Computed values

According to HSE, Sr3SnF2 (Cmcm) (at 1 GPa) has a threshold energy for strong absorption (10 per micrometer) of 1.753 eV, a power reflection coefficient at 589 nm of 47.58 %, a n(589 nm) of 3.723, an absorption index k at 589 nm of 2.471, a n(193 nm) of 0.900 and an absorption index k at 193 nm of 1.073.
According to GGA-PBEsol, SbPSe (P4/nmm, no. 129) has a formation energy from the elements of 0.10 eV per atom.
According to PET-MAD-S 1.6 (machine-learned potential), Cu3V2Ti2 (P3m1, no. 156) has a G_VRH of 78.77 GPa, a Hill-averaged Young's modulus of 199.3 GPa, a C11 of 260.0 GPa, a C12 of 92.44 GPa, a C13 of 79.93 GPa and a C33 of 249.6 GPa.
At the GGA-PBEsol level, In2AgAu8 (C2/m, no. 12) shows an average In-site bond length (12 nearest neighbors) of 2.959 Å.
According to DFT-LDA, CuPtBa2 (R3m, no. 160) (biaxially strained by -1.5% in the (0001) plane) has an average DOS within approximately ±0.2 eV of the Fermi level of 0.977 states/eV per atom, a mean Fermi velocity ⟨vF⟩ of 2.759 10⁵ m/s, a strain energy of 4.000 meV/atom and an average of the two in-plane principal stresses (tension taken as positive) of -1.264 GPa.
At the r²SCAN level, V2Ni2CoO8 (Cmce, no. 64) shows a largest on-site spin moment of 2.650 μ_B.
According to HSEsol, NpGa3 (P4/mmm) (+2.25% uniaxial strain along [110]) (remark: not the ground state) has a calculated E_gap of 0.00 eV.
According to r²SCAN, Al2Co (Fddd, no. 70) (using the CoCd2 cell parameters) has an average DOS within approximately ±0.4 eV of the Fermi level of 0.660 states/eV per atom, an electron spin polarization in an energy window around EF of -44.23 % and a largest on-site spin moment of 1.413 μ_B.
At the HSE level, Mo4Bi3AlN12 (C2, no. 5) shows a volumetric mass density of 6.896 g cm⁻³, a mean NN distance of 1.902 Å, an a-axis lattice constant of 10.62 Å, a b of 9.585 Å, a cell parameter along the c axis of 5.989 Å and a lattice angle β of the conventional cell of 107.7 degrees.
According to GGA-PBEsol, InKI3 (R-3, no. 148) has a conduction-band effective mass of 0.31 mₑ.
According to WC, Pd5CrAs (P4/mmm, no. 123) (remark: not the ground state) has a total magnetic moment per atom of 0.48 μB per atom.
At the GGA-PBEsol level, Fr4ZnP2 (R-3m) (on the lattice of Fr4CdP2) shows a calculated E_gap of 0.28 eV.
At the r²SCAN level, TiAl2MnO6 (R3, no. 146) (remark: not the ground state) shows a C33 of 337.4 GPa, a C44 of 94.48 GPa, a largest on-site spin moment of 4.217 μ_B, a Hill-averaged Poisson ratio of 0.291, a vL (polycrystal) of 8.964 km/s and a transverse elastic wave velocity in the polycrystal of 4.866 km/s.
At the DFT-LDA level, Sn7Ge4Si (P3m1) (remark: doubtful: it includes the strain energy of another functional's geometry) shows a formation energy from the elements of 0.09 eV per atom.
According to r2SCAN+rVV10, AlBNSb (P3m1) (at 2 GPa) has an a-axis lattice constant of 3.222 Å, a cell parameter along the c axis of 19.33 Å, a volumetric mass density of 4.975 g cm⁻³, a mean NN distance of 1.979 Å, a shortest center-to-vertex distance in the B coordination polyhedron of 1.462 Å and a first-shell B bond distance (max.) of 2.172 Å.
According to GGA-PBEsol, PdRuMn6 (Pm-3, no. 200) (using the V6RuPd cell parameters) has an average DOS within approximately ±0.2 eV of the Fermi level of 1.634 states/eV per atom, an electron spin polarization in an energy window around EF of 53.14 % and a largest on-site spin moment of 1.990 μ_B.
According to r2SCAN+rVV10, ordered Ta0.5Nb1.5RuSi2 (Cm, no. 8) has an average DOS within approximately ±0.2 eV of the Fermi level of 0.579 states/eV per atom.
At the GGA-PBEsol level, InPd2AgAu (R3m, no. 160) (using the AuAgCu2In cell parameters) shows an average DOS within approximately ±0.2 eV of the Fermi level of 0.386 states/eV per atom.
At the HSE06+D3(BJ) level, A7 P (R-3m) (-0.5% uniaxial strain along [1-100]) shows a calculated E_gap of 0.00 eV. As measured, unstrained P (black phosphorus (orthorhombic), Cmce) has a band gap of 0.33 eV (4.4 K, scanning tunneling spectroscopy).
According to r²SCAN, SnIn4Te4 (Pa-3, no. 205) has a conduction-band effective mass of 0.11 mₑ.
At the rSCAN level, Ba4CaO5 (I4/m) shows a calculated E_gap of 2.54 eV.
At the HSE level, FeRu2LaO6 (R3, no. 146) (biaxially strained by -2.4% in the (0001) plane) (remark: doubtful) shows a total magnetic moment per atom of 0.30 μB per atom.
According to GGA-PBEsol, CrTa2Ge3C6 (P3m1, no. 156) has a formation energy from the elements of 0.39 eV per atom.
At the HSE level, HgPb5Se3Te3 (P3m1, no. 156) shows a volumetric mass density of 8.249 g cm⁻³, a mean NN distance of 3.036 Å, an a-axis lattice constant of 4.447 Å, a cell parameter along the c axis of 21.81 Å and an average Hg-site bond length (6 nearest neighbors) of 3.030 Å.
At the r²SCAN level, NdPt2SiGe (I4mm) (remark: doubtful: the cell isn't fully relaxed) shows a total magnetic moment per atom of 0.70 μB per atom.
At the HSE level, TaZrN2 (Pmma, no. 51) shows a θD from elastic constants of 594.9 K.
At the LAK level, BaHSeI (P63mc, no. 186) shows a direction-averaged hole mass mh (harmonic mean) of 1.955 mₑ.
According to r2SCAN+rVV10, Sc5YSiSe3S2 (Cm, no. 8) has a calculated E_gap of 0.00 eV.
At the rev-vdW-DF2 level, Ge3SSe5 (P31m, no. 157) (using the Pt3SSe5 cell parameters) shows an incompressibility of 78 GPa.
According to PBEsol+DMFT, Ni2PtTe3Se3 (R3, no. 146) (using the PtPd2Te3Se3 cell parameters) has a calculated E_gap of 0.00 eV.
At the HSE level, CuPtZr4 (I422, no. 97) shows a calculated E_gap of 0.00 eV.
According to r²SCAN, MgScTi4Co6 (I4/mmm) (at 10 GPa) has an average DOS within approximately ±0.4 eV of the Fermi level of 0.386 states/eV per atom, an electron spin polarization in an energy window around EF of 71.57 % and a largest on-site spin moment of 1.069 μ_B.